DFT results

The (10-11) facet of Ga6Hf10C (space group P-31m) (film thickness 8.7 Å) was studied in HISS, where its workfunction equals 3.57 eV.
Within PBEsol, the (110) facet of Ta2TiTe4 (space group C2/m) (film thickness 3.5 Å) is found to have a workfunction of 4.26 eV.
The (010) surface of Sc2Fe2CSn2 (space group C2/m) (6.7 Å film) was studied in r²SCAN, where its workfunction equals 3.93 eV.
Within r2SCAN+D3(BJ), a 2D form of Ti2NbTe6 (space group C2/m) (2L) is found to have a workfunction of 4.80 eV.
The (100) surface of Ni5Ge (space group Cmmm) (7.1 Å film) was studied in r²SCAN, where its workfunction equals 4.88 eV.
Within PBEsol, Fe substituting for Mo (site 2 of 2) in a sheet of Nb2WMo2S10 (1 in 4) is found to have a workfunction of 5.84 eV.
The (110) facet of Pd2ScY (space group Fm-3m) (film thickness 9.5 Å) was studied in HSE06, where its workfunction equals 3.19 eV.
Within r2SCAN+rVV10, the (110) surface of Sc4FeGa3 (space group P4/mmm) (6.8 Å film) is found to have a workfunction of 4.00 eV.
Within SCAN+rVV10, the (0001) facet of Al4Ni2Co (space group R-3m) (film thickness 19.4 Å) is found to have a workfunction of 4.36 eV.
The (110) facet of Sc4SbBi3 (space group P2/c) (film thickness 10.6 Å) was studied in LDA, where its workfunction equals 4.45 eV.
Experimentally, PdSe2 (puckered pentagonal layered, Pbca) has a work function of 4.88 eV (film, 20 layers, Kelvin probe force microscopy). The (001) surface of PdSe2 (space group Pa-3) (12.5 Å film) was studied in r²SCAN, where its workfunction equals 4.97 eV.
The (10-11) facet of Zn2Pt3 (space group R-3m) (film thickness 7.3 Å) was studied in PBEsol, where its workfunction equals 4.99 eV.
Within PBEsol, the (11-20) surface of Zr2SbP (space group P63/mmc) (5.7 Å film) is found to have a workfunction of 4.11 eV.
The (11-20) surface of SrAuP (space group P-6m2) (10.6 Å film) was studied in vdW-DF2 (remark: doubtful), where its workfunction equals 3.22 eV.
Within HSE06, the (001) facet of Ni4TaP2 (space group P4_2/mnm) (film thickness 8.7 Å) is found to have a workfunction of 4.76 eV.
Within BEEF-vdW, the (100) surface of Ca2Pd2Ga (space group C2/c) (19.1 Å film) is found to have a workfunction of 3.31 eV.
Within N12, the (10-10) facet of Au6Sr2Ba (space group P6/mmm) (film thickness 21.4 Å) is found to have a workfunction of 3.30 eV.
The (110) facet of L21 Ru2TiSi (film thickness 18.9 Å) was studied in LDA, where its workfunction equals 4.68 eV.
Within HSEsol, a film with its surfaces parallel to the (010) planes of CuSr2Ge2 (approximately 9 Å thick, indexed in the ordered unit cell, with La on the outermost Sr sites) is found to have a workfunction of 3.10 eV.
Within PBEsol, the (100) facet of Cu3Pd8 (space group C2/m) (film thickness 8.3 Å) is found to have a workfunction of 5.05 eV.
Within r²SCAN, the (001) facet of Cu3Au2Pt2 (space group P-1) (film thickness 12.3 Å) is found to have a workfunction of 5.13 eV.
The (110) facet of CuMoTiHf (space group P4mm) (film thickness 9.1 Å) was studied in r2SCAN+SOC, where its workfunction equals 4.39 eV.
The (001) surface of TiPd2 (space group I4/mmm) (4.3 Å film) was studied in r2SCAN+SOC, where its workfunction equals 4.75 eV.
Within PBEsol, the (110) facet of CuAuPt4 (space group P4/mmm) (film thickness 7.8 Å) is found to have a workfunction of 5.57 eV.